monoclinic HfO2 [P21/c]; PBE; isotropic shear modulus μ (Hill approximation) 95.00 GPa; polycrystalline Young's modulus (Hill) 245.7 GPa; Poisson's ratio (Hill) 0.293; polycrystalline P-wave velocity 5.742 km s⁻¹; shear sound speed (polycrystalline) 3.106 km s⁻¹; vs expt.: shear modulus = 109.2 GPa (powder, sonic resonance at room temperature), Young's modulus = 283.6 GPa (powder, sonic resonance at room temperature); HfO2 (phase not stated): Poisson's ratio = 0.2